PET-OMAD-S (machine-learned potential) gives rock-salt barium oxide (space group Fm-3m, #225) a volume of 20.9 Å³ per atom.
DFT-PBEsol predicts that CuAu-ordered InGaP2 (space group P-4m2, #115) ((001) plane strained biaxially by -1.5%) has a shear modulus (Hill average) of 40.48 GPa, a Young's modulus (Hill average) of 104.1 GPa, an elastic constant C11 of 144.6 GPa, an elastic constant C12 of 34.50 GPa and an elastic constant C13 of 61.13 GPa.
mBJ gives zinc-blende ZnSe (space group F-43m) (at 0.5 GPa) an electron effective mass of 0.19 electron masses. In experiments on ZnSe (zincblende, F-43m) at ambient pressure, the electron mass is 0.17 m_e (300 K, density-of-states).
DFT-PBEsol gives Y3TlZn2 (space group P-3m1, #164) a density of 7.119 g/cm³, a mean distance to the nearest neighbour of 3.024 Å, a lattice constant a of 5.086 Å, a lattice constant c of 6.267 Å, a mean distance from Tl to its 8 nearest neighbours of 3.146 Å and a mean distance from Zn to its 8 nearest neighbours of 3.109 Å.
LAK gives Cd2ZnTe3 (space group I-4m2, #119) a calculated band gap of 1.22 eV.
mBJ predicts that hieratite (potassium hexafluorosilicate) (under an applied pressure of 12 GPa) has a calculated smallest direct gap of 12.34 eV. Experimentally, K2SiF6 (Fm-3m) at ambient pressure has an optical gap of 9.6 eV (powder, 7.3 K, exciton peak in synchrotron VUV luminescence excitation spectrum).
DFT-PBEsol gives TiTaVAl5 (space group P4/mmm, #123) a density of states within about 0.2 eV of the Fermi level of 0.445 states/eV per atom, a shear modulus (Hill average) of 81.50 GPa, a Young's modulus (Hill average) of 202.6 GPa, an elastic constant C11 of 197.2 GPa, an elastic constant C12 of 134.1 GPa and an elastic constant C13 of 73.11 GPa.
DFT-PBEsol predicts that tetragonal BaNi2As2 has a density of states within about 0.2 eV of the Fermi level of 0.752 states/eV per atom.